First-principles data

crystal  symmetry  case  observed  functional  remark  highest zone-center phonon frequency [cm-1]
monoclinic ordered In$_{0.25}$Al$_{0.75}$P$_{0.75}$As$_{0.25}$  Pm, #6  -  -  DFT (PBEsol)  without LO-TO splitting  434
In2Ga5N7  I-4m2  -  -  DFT (PBEsol)  without LO-TO splitting  667
tetragonal ordered Fe$_4$CoSn$_{0.5}$Ge$_{0.5}$  I4/mmm, #139  -  -  PET-OMat-S (machine-learned potential)  without LO-TO splitting  286
LaHBr2  R3m  -  -  optB88-vdW  without LO-TO splitting  1021
monoclinic C$_2$F$_6$S  P2$_1$/m, #11  under 1 GPa pressure  -  HSE06+D3(BJ)  without LO-TO splitting  1884
rhombohedral TiLi$_2$I$_6$  R$\bar{3}$, #148  fixed Li$_2$HfI$_6$ cell  -  PET-OMAD-S+D3(BJ) (machine-learned potential)  without LO-TO splitting  287
delta-Ni2Al3  P-3m1  -  -  optPBE-vdW  without LO-TO splitting  361
cubic Ir$_7$Ti  Fm$\bar{3}$m, #225  ε$_{biax}$ = +2% in the (001) plane  -  DFT (r2SCAN)  without LO-TO splitting  201
trigonal AlMoN$_2$  P3m1, #156  -  -  PET-MAD-S 1.6 (machine-learned potential)  without LO-TO splitting  822
cubic Na$_3$SeF  Pm$\bar{3}$m, #221  -  -  DFT (PBEsol)  without LO-TO splitting  323
tetragonal NiPt$_2$Ru$_3$  P4/mmm, #123  ε$_{biax}$ = -0.75% in the (100) plane  -  DFT (r2SCAN)  without LO-TO splitting  256
rhombohedral ZnAu$_2$Sb  R3m, #160  -  -  DFT (PBEsol)  without LO-TO splitting  164
rhombohedral ordered Cs$_{0.5}$K$_{0.5}$Br  R$\bar{3}$m, #166  under 3 GPa pressure  -  DFT (LDA)  without LO-TO splitting  163
KClF2  R-3m  -  -  DFT (PBEsol)  without LO-TO splitting  462
triclinic As$_4$S$_7$  P$\bar{1}$, #2  -  -  rVV10  without LO-TO splitting  434
tetragonal CuSrO$_2$  -  ε$_{biax}$ = +1.6% in the (001) plane  unstrained CuSrO2 (Cmcm): highest zone-centre phonon 580 cm⁻¹ (single crystal, polarized far-infrared reflectivity fit)  hybrid DFT (HSE06)  without LO-TO splitting  455
trigonal NiSrTeO$_6$  P312, #149  -  -  DFT (r2SCAN)  without LO-TO splitting  703
dolomite MgCaC$_2$O$_6$  -  +0.5% strain applied along the [0001] axis  unstrained MgCaC2O6 (R-3): highest zone-centre phonon 1441 cm⁻¹ (295 K, Raman)  DFT (r2SCAN)  without LO-TO splitting  1454
tetragonal Ga$_5$N$_2$As$_3$  I$\bar{4}$m2, #119  -  -  PET-OMat-S (machine-learned potential)  without LO-TO splitting  454
cubic CoTiCrSi  F$\bar{4}$3m, #216  -  -  DFT (PBEsol)  without LO-TO splitting  333
tetragonal NbRb$_2$SeCl$_5$  I4mm, #107  -  -  PET-MAD-S 1.6 (machine-learned potential)  without LO-TO splitting  347
alpha′-InAg$_3$  -  -1% strain applied along the [111] axis  -  HISS  doubtful: the k-mesh, or the interpolation on it, may be too coarse; without LO-TO splitting  151
cubic Ir$_4$PtNb  F$\bar{4}$3m, #216  -  -  hybrid DFT (HSE06)  without LO-TO splitting  310
monoclinic ordered In$_{0.25}$Al$_{0.75}$As$_{0.25}$Sb$_{0.75}$  Cm, #8  -  -  hybrid DFT (HSE06)  without LO-TO splitting  349